HISS gives W_Ag in chalcopyrite AlAgS2 (site fraction 1/8) (remark: doubtful) a theoretical maximum gap around the Fermi energy of 0.947 eV. In experiments on undoped AlAgS2 (I-42d), the band gap is 3.13 eV (single crystal, room-temperature gap).
HSE06 predicts that the (11-20) surface of Zn4SSe2Te (space group R3m, no. 160) (4.0 Å thick film) has a theoretical energy gap of 3.48 eV.
LDA gives the (1 0 0) surface of FeUAs2 (space group P4/nmm, no. 129) (3.9 Å thick film) (remark: doubtful) a surface energy σ of 1.36 J m-2.
r2SCAN gives a vanadium atom occupying a Zr lattice site (next to 12 Al, 3 Y and 1 Zr) in Al8Zr3Y (space group P3m1, no. 156) (site fraction 1/9) a substitution energy E_sub of 1.28 eV.
r2SCAN gives Al2MnCr (space group P4mm, no. 99) a V/N of 12.4 Å³ per atom.
HSE06 gives V_As (q = 0) (next to 3 Ga and 1 In) in Ga3InN2As2 (space group P3m1, no. 156) (32-atom simulation cell) a theoretical energy gap between occupied and unoccupied states of 0.000 eV.
r2SCAN+rVV10 gives a two-dimensional crystal of MnGeTe3 (space group R-3, no. 148) (2-layer-thick film) a magnetic moment of 0.80 μ_B/atom.
HSE06 predicts that the (11-20) surface of NbTaHf (space group P3m1, no. 156) (4.7 Å thick film) has a workfunction of 4.41 eV.